At the HSE06 hybrid DFT level, the Ag-Au-Ni-Sn compound AgAuNiSn (space group P3m1) (pressure: 5 GPa) shows a volume of 17 Å^3/atom. At the r2SCAN meta-GGA level, the hafnium tantalum carbide Hf5TaC6 (space group C2/m) shows a volume of 12 Å^3/atom. According to DFT (PBEsol), the Au-Ni-In compound Au7Ni2In2 (space group Immm) has a volume of 17 Å^3/atom. At the DFT (PBEsol) level, Mg2Fe2Ge2N (space group C2/m) (ε_biax = +1.5% in the (010) plane) shows a volume of 14 Å^3/atom. At the DFT (PBEsol) level, LiSr2RuO6 (space group I4/m) (remark: doubtful) shows a volume of 12 Å^3/atom. According to PET-OMAD-S (machine-learned potential), layered perovskite strontium pyroniobate (space group Cmc21) (ε_biax = -3% in the (001) plane) has a volume of 13 Å^3/atom. Measurements on unstrained Sr2Nb2O7 (Cmc21) find a volume of 13.58 Å³/atom (diffraction). At the rev-vdW-DF2 level, the cadmium lead magnesium oxide CdPbMg2O4 (space group Pmm2) shows a volume of 17 Å^3/atom. At the r2SCAN meta-GGA level, the cadmium zinc tin oxide CdZnSnO4 (space group Pmma) (uniaxially strained by -1% along [001]) shows a volume of 13 Å^3/atom. At the DFT (PBEsol) level, TaMo2Si3C6 (space group P3m1) shows a volume of 12 Å^3/atom. According to EAM (force field), Ta5W4Mo (space group P4/mmm) has a volume of 17 Å^3/atom. According to DFT (PBEsol), Ga2B2NP3 (space group P3m1) has a volume of 14 Å^3/atom. At the r2SCAN meta-GGA level, RaCr2Bi2 (space group I4/mmm) shows a volume of 30 Å^3/atom. At the HSE06 hybrid DFT level, the Zr-Ti-Zn compound Zr2TiZn3 (space group P4/mmm) shows a volume of 17 Å^3/atom. At the vdW-DF-cx level, fcc titanium shows a volume of 17 Å^3/atom. Experiment gives Ti (P63/mmc) a volume of 17.66 Å³/atom (diffraction). According to SevenNet-l3i5 (machine-learned potential), the copper vanadium oxide CuV3O8 (space group C2/m) has a volume of 13 Å^3/atom. At the MACE-MPA-0 (machine-learned potential) level, tetragonal SrTiO3 (space group I4/mcm) shows a volume of 12 Å^3/atom. In the lab, SrTiO3 (I4/mcm) shows a volume of 11.84 Å³/atom (diffraction). According to DFT (PBEsol), La4CoAg2 (space group C2/m) (at 2 GPa) has a volume of 25 Å^3/atom. At the r2SCAN+D3(BJ) level, Hf2NbSe2Te4 (space group P3m1) shows a volume of 27 Å^3/atom. According to DFT (PBEsol), AuAsSe (space group P21/m) (pressure: 4.5 GPa) has a volume of 19 Å^3/atom. At the r2SCAN meta-GGA level, Ru6Al5Sn (space group Cmmm) shows a volume of 14 Å^3/atom. According to PET-OMat-S (machine-learned potential), the manganese cobalt boride Mn2Co21B6 (space group Fm-3m) (ε_biax = +1.5% in the (001) plane) has a volume of 10 Å^3/atom. According to MACE-MPA-0 (machine-learned potential), HfTiCSi (space group R3m) has a volume of 14 Å^3/atom. At the DFT (PBEsol) level, the V-Ag compound VAg3 (space group I4/mmm) (remark: not the ground state) shows a volume of 16 Å^3/atom. According to r2SCAN+D3(BJ), C3H5NS2 (space group P-1) (pressure: 4.5 GPa) has a volume of 9 Å^3/atom. In experiments on C3H5NS2 (P-1) at ambient pressure, the volume is 11.34 Å³/atom (120 K, diffraction). At the r2SCAN meta-GGA level, FeAl6Ge2 (space group P-62m) shows a volume of 16 Å^3/atom. At the r2SCAN meta-GGA level, La3MnAlS7 (space group P63) (spins alternating (0001) planes) shows a volume of 23 Å^3/atom. According to DFT (PBEsol), the U-Pd-Sn compound UPdSn (space group P63/mmc) has a volume of 20 Å^3/atom. According to r2SCAN meta-GGA, ordered TaW0.25Mo0.75 (space group Pmmm) has a volume of 17 Å^3/atom. According to DFT (PBEsol), SbGaS2Se (space group Cm) has a volume of 28 Å^3/atom. At the PET-MAD-S 1.6 (machine-learned potential) level, the barium copper telluride BaCuTe2 (space group P4/nmm) (ε_biax = -0.5% in the (001) plane) shows a volume of 31 Å^3/atom. At the DFT (PBEsol) level, the titanium palladium antimonide Ti2PdSb3 (space group P-4m2) shows a volume of 20 Å^3/atom. At the r2SCAN meta-GGA level, the strontium platinum silicide Sr2Pt4Si3 (space group I-4m2) (ε_biax = -3% in the (100) plane) shows a volume of 19 Å^3/atom.